Q: What does LDA give for CsRbIrClBr5 (Imm2, no. 44) (remark: doubtful: the smearing may have much effect on the result)?
A: The highest spin moment of any atom is 0.000 Bohr magnetons.

Task: estimate the PBEsol result for H2Al2TeSeO10 (C2, no. 5).
Answer: V/N 11.0 Å³ per atom

Task: estimate the BEEF-vdW result for the neutral N self-interstitial in In4NAs3 (P-4m2, no. 115) (32-atom cell, from the pure elements) (remark: doubtful: it includes the strain energy of another functional's geometry).
Answer: formation energy E_f 1.16 eV

Task: estimate the r²SCAN result for a neutral Ga vacancy (site 5 of 6) in ordered GaP0.5Sb0.5 (P1, no. 1) (24-atom cell).
Answer: average displacement of first-nearest-neighbor atoms away from the defect site -0.191 Å and maximum host-atom displacement 0.515 Å

Q: What does r²SCAN give for a sheet of molybdenum ditelluride (MoTe2) (P63mc, no. 186) (3 layers) (remark: doubtful)?
A: The electron affinity is 3.90 eV.
In the lab, MoTe2 (P63/mmc) shows an electron affinity of 4.14 eV (film, 5.6 nm, UPS valence edge combined with the Tauc gap).

Q: What does HSE06 give for the (100) facet of cerium disulfide (CeS2) (P4/nmm, no. 129) (4.0 Å film)?
A: The theoretical E_gap is 2.26 eV.

Task: estimate the rVV10 result for a sheet of Mo2ReSSe5 (Cm, no. 8) (2 layers).
Answer: electronic density of states near the Fermi level (within about 0.2 eV) 0.573 states/eV per atom

Q: What does HSE06 give for ordered Ge0.9Si0.1 (Cm, no. 8)?
A: The theoretical largest spacing between adjacent energy levels near the Fermi level is 0.864 eV and the theoretical HOMO-LUMO gap is 0.864 eV.

Task: estimate the r²SCAN result for the (110) facet of Zr2TiNb2N5 (I4mm, no. 107) (8.8 Å film).
Answer: specific surface energy 1.30 J/m²

Task: estimate the r2SCAN+D3(BJ) result for Hf2SnSe5Te (Cm, no. 8).
Answer: formation enthalpy -1.08 eV per atom

Task: estimate the r²SCAN result for VW2Ge3Si3 (I4mm, no. 107).
Answer: V/N 14.0 Å³ per atom

Task: estimate the r2SCAN+rVV10 result for Fe substituting for Zn in chalcopyrite ZnSnAs2 (I-42d) (1 in 8).
Answer: M_tot per cell 4 Bohr magnetons and highest spin moment of any atom 3.276 Bohr magnetons

Q: What does SG4 give for a neutral Pt vacancy (site 2 of 3) in Ca2Pt4ZnSn3 (P-4m2, no. 115) (30-atom cell, from the pure elements) (remark: doubtful: it includes the strain energy of another functional's geometry)?
A: The formation energy E_f is 0.63 eV.

Q: What does r2SCAN+rVV10 give for Ir2NiGe4 (C2/m, no. 12)?
A: The electronic density of states near the Fermi level (within about 0.2 eV) is 0.321 states/eV per atom.

Task: estimate the LDA result for a neutral Si vacancy (site 11 of 11) in ordered Ge0.5Si5.5C (Cm, no. 8) (28-atom cell).
Answer: electronic density of states near the Fermi level (within about 0.4 eV) 0.154 states/eV per atom

Task: estimate the MACE-MPA-0 (machine-learned potential) result for TaPbSeS (C2/m, no. 12).
Answer: B_0 61 GPa

Task: estimate the HSE06 result for Sc3Ir2Cu (P4/mmm, no. 123).
Answer: theoretical E_gap 0.00 eV

Task: estimate the r2SCAN+D3(BJ)-ATM result for Au substituting for Pd in Hf4PdGa (P4/mcc) (1 in 4).
Answer: electronic density of states near the Fermi level (within about 0.4 eV) 0.954 states/eV per atom

Task: estimate the SevenNet-l3i5 (machine-learned potential) result for a Se dopant on a Te site in Y6ZnTe2 (P-62m, no. 189) (1 in 6).
Answer: ΔE_sub -0.17 eV

Q: What does BEEF-vdW give for the (10-10) facet of Ru3Ir2Co (P-3m1, no. 164) (4.6 Å film)?
A: The electronic density of states near the Fermi level (within about 0.2 eV) is 1.598 states/eV per atom, the near-E_F spin polarization is 5.20 % and the highest spin moment of any atom is 1.647 Bohr magnetons.

Task: estimate the vdW-DF3-opt1 result for a neutral Ga antisite on the In site in a sheet of InGa3Se3S (32-atom cell).
Answer: theoretical largest spacing between adjacent energy levels near the Fermi level 1.670 eV and theoretical HOMO-LUMO gap 1.670 eV

Q: What does PBEsol give for a (10-10) film of Rh2In2Sn (about 8 Å thick (on the ordered crystal's own axes), with Ga for the outermost In)?
A: The mean nearest-neighbour distance is 2.517 Å, the thickness t measured between outermost atomic centres is 5.940 Å and the minimum distance d_min from a substitution site to any atom in the rest of the slab is 2.425 Å.

Task: estimate the r2SCAN+rVV10 result for GeZrSSe3 (P1, no. 1).
Answer: electronic density of states near the Fermi level (within about 0.4 eV) 0.150 states/eV per atom

Q: What does rev-vdW-DF2 give for a neutral Nb antisite on the Mo site (site 1 of 5) in Nb3Mo5CN7 (Pm, no. 6) (32-atom cell)?
A: The electronic density of states near the Fermi level (within about 0.4 eV) is 0.294 states/eV per atom.